Simulation summary

formula	space group	system	functional	remark	result	experimental value
BaZn2Al3	P6/mmm, no. 191	-	DFT-r2SCAN	-	calculated band-gap energy 0.0 eV	-
In2PAs	P2_1/m, no. 11	-	DFT-r2SCAN	-	polycrystalline longitudinal sound velocity 4.379 km s⁻¹; transverse acoustic velocity vT in polycrystalline form 2.467 km s⁻¹; Debye temperature from elastic constants 271.0 K	-
BaCu3O4	Cmmm, no. 65	-	DFT-r2SCAN	-	cell length a 5.508 Å; b-axis lattice constant 10.97 Å; lattice constant c 3.954 Å; ρ_calc 5.447 g/cm³; mean nearest-neighbor separation 2.029 Å; distance from barium to the closest atom in its first coordination shell 2.809 Å	a = 5.54, b = 10.97, c = 3.94 Å (diffraction, on the paper's own axes)
AgSbF6	R-3, no. 148	-	DFT-PBEsol	-	Hill-averaged shear modulus GH 4.26 GPa; Hill-averaged Young's modulus 9.72 GPa; elastic constant C11 9.20 GPa; elastic constant C12 -1.66 GPa; elastic constant C13 5.42 GPa	-
Pb4SiGe3	R3m, no. 160	-	DFT-PBEsol	-	formation energy per atom 0.3 eV per atom	-
NbAu2	I4/mmm, no. 139	-	MACE-MPA-0 (machine-learned potential)	-	formation energy per atom -0.1 eV per atom	-
Au3Cu	Pmm2, no. 25	-	DFT-r2SCAN	-	density of electronic states g(E) within roughly 0.2 eV on either side of the Fermi level 0.301 states/eV per atom; mean carrier speed at the Fermi energy 11.52 10⁵ m/s; unscreened plasma energy averaged over polarisation directions 8.456 eV; direction-averaged resistivity scaling figure of merit (ρ0λ) 8.593 10⁻¹⁶ Ω m²	-
Ti3VC2N2	Cmmm	-	MACE-MPA-0 (machine-learned potential)	-	bulk elastic modulus 294 GPa	-
Sc2In2AlN5	R-3m, no. 166	-	PET-OMat-S+D3(BJ) (machine-learned potential)	-	minimum optical phonon frequency ω_min at the Γ point (imaginary modes negative) 91.62 cm^-1; direction-averaged lattice contribution to the thermal conductivity at room temperature 8.496 W/(m·K); phonon thermal conductivity κph in the plane normal to c at room temperature 9.091 W/(m·K); lattice thermal conductivity κL along c at room temperature 7.307 W/(m·K); mean phonon thermal conductivity κph at room temperature, excluding phonon-isotope scattering 8.503 W/(m·K)	-
Ba2CuAgCd2S5	Cm	+1.5% biaxial strain in the (001) plane	DFT-HSE06	-	calculated band-gap energy 2.0 eV	-
V2Ir3Mg	P4/mmm, no. 123	-	DFT-PBEsol	-	bulk elastic modulus 217 GPa	-
H2HgF4	C2/m, no. 12	-	DFT (LDA)	doubtful: it includes the strain energy of another functional's geometry	formation energy per atom -1.7 eV per atom	-
CaLiIn5	P4/mmm, no. 123	-	DFT-HSE06	doubtful: it includes the strain energy of another functional's geometry	formation energy per atom -0.3 eV per atom	-
ZrSi	Fm-3m, no. 225	-	optPBE-vdW	-	calculated band-gap energy 0.0 eV	ZrSi (B27, Pnma): band gap = 0 eV (metallic, no gap)
Ba2AgCuP2	P-6m2	-	vdW-DF-cx	-	atomic volume 24 A^3/atom	-
Zr3N2	R3m	-	AM05	doubtful: it includes the strain energy of another functional's geometry	formation energy per atom -1.4 eV per atom	-
chalcopyrite AgInSe2	I-42d, no. 122	-	DFT (LDA)	-	minimum optical phonon frequency ω_min at the Γ point (imaginary modes negative) 28.07 cm^-1	-
ScZn2	P6/mmm, no. 191	ε_biax = -1% in the (0001) plane	DFT-r2SCAN	-	atomic volume 17 A^3/atom	-
gamma-Ca2SiO4	Pnma, no. 62	-	evGW0@PBEsol	-	calculated minimum direct energy gap 6.952 eV	-
AlBr2I	Cmcm, no. 63	-	DFT-PBEsol	-	atomic volume 31 A^3/atom	-
W2Cu	Fmmm	on the lattice of W2Ag	DFT-r2SCAN	-	density of electronic states g(E) within roughly 0.2 eV on either side of the Fermi level 0.683 states/eV per atom; mean carrier speed at the Fermi energy 4.789 10⁵ m/s	-
Na2PbGeSe4	Cm, no. 8	-	DFT-r2SCAN	-	atomic volume 26 A^3/atom	-
LuCuSi	P6_3mc, no. 186	under biaxial strain of +3% in the (0001) plane, other dimensions fixed	DFT-PBEsol	-	density of electronic states g(E) within roughly 0.2 eV on either side of the Fermi level 0.179 states/eV per atom; E_strain 26.25 meV per atom; direction-averaged in-plane stress σip (positive for tension) 7.808 GPa	-
Mg2Zn3SSe4	R3m	-0.8% biaxial strain in the (10-10) plane	DFT-HSE06	-	atomic volume 24 A^3/atom	-